* Ga$_{3}$Ru$_{4}$Zr in R$\bar{3}$m: r²SCAN E$_{f}$ -0.49 eV/atom
* MgO$_{3}$Si in C2/m: PBEsol calculated smallest direct band-gap energy E$_{g}$,dir 4.83 eV [experiment: MgO3Si (enstatite, Pbca): band gap = 8.8 eV (300 K, normal-incidence specular reflectance)]
* Bi$_{2}$K$_{3}$O$_{12}$V$_{3}$ (1 3 0) in C2/c: r²SCAN surface energy σ 0.47 J m-2
* Bi$_{2}$CdSn (1 1 0) in I$\bar{4}$2d: r2SCAN+rVV10 surface energy σ 0.44 J m-2
* Li5AuO4 in C2/m: r²SCAN volume per atom 10.2 Å³/atom
* Ge$_{6}$Ni$_{6}$Y in P6/mmm: r²SCAN volumetric mass density 8.19 g/cm3, energy above the lowest-energy combination of other phases 89 meV per atom, cohesive energy (E$_{coh}$) 4.60 eV/atom, N(E$_{F}$) 0.35 per eV per atom
* Fe5Si3 in P63/mcm, (10-10) surface: r²SCAN work function Φ 4.88 eV
* HfMg$_{2}$O$_{6}$Ti in R$\bar{3}$: r2SCAN+U E$_{f}$ -3.36 eV/atom
* Hf$_{2}$O$_{5}$SZr in P2$_{1}$/c: r2SCAN+rVV10 net magnetization 0.00 μB/atom
* AlCuNi$_{2}$ in P4/mmm: r²SCAN E$_{f}$ -0.38 eV/atom [experiment: AlCuNi2 (alloy, Pm-3m): formation enthalpy = -155.6 kJ/mol (high-temperature direct reaction calorimetry)]
* CCr$_{2}$V in Cmcm: r²SCAN net magnetization 0.00 μB/atom
* Mg$_{11}$S$_{16}$ScZn$_{4}$ in I4/mmm: PBEsol net magnetization 0.00 μB/atom